Computed values

Formula & Space group & System & Method & V/N [Å3/atom] & expt. \\
\hline
PtRuAl2 & Fm-3m & - & PET-OMat-S (machine-learned potential) & 13.9 & - \\
ordered Ba₀.₅Sr₀.₂₅Ca₀.₂₅O₂ & Immm & - & WC & 14.6 & - \\
Cs1 Sb1 Sn1 & R3m & - & mBEEF & 42.8 & - \\
Be6S5O & P31m & -0.8% biaxial strain in the (0001) plane & mBEEF & 12.7 & - \\
VMo5Al2 & P-4m2 & - & DFT-PBEsol & 14.6 & - \\
ordered YSc₀.₅In₀.₅N₂ & I4/mmm & at a pressure of 9 GPa & AM05 & 12.7 & - \\
Ge1 Mg1 O3 & P2₁/m & - & DFT (LDA) & 11.6 & Ge1 Mg1 O3 (C2/c): volume = 10.88 Å³/atom (293 K, diffraction) \\
GaAlO3 & Pmn21 & - & SevenNet-0 (machine-learned potential) & 14.6 & - \\
Cu1 Ga1 Hg2 Te4 & Cm & - & hybrid DFT (HSE06) & 31.4 & - \\
C2 Cu1 N3 & Cmcm & - & r2SCAN+D3(BJ) & 12.7 & - \\
As1 K1 Li6 O6 & R-3m & - & r2SCAN+rVV10 & 9.2 & - \\
L12 Ni3Fe & Pm-3m & +1.2% biaxial strain in the (001) plane & EAM (force field) & 11.2 & unstrained Ni3Fe (Pm-3m): volume = 11.14 Å³/atom (diffraction) \\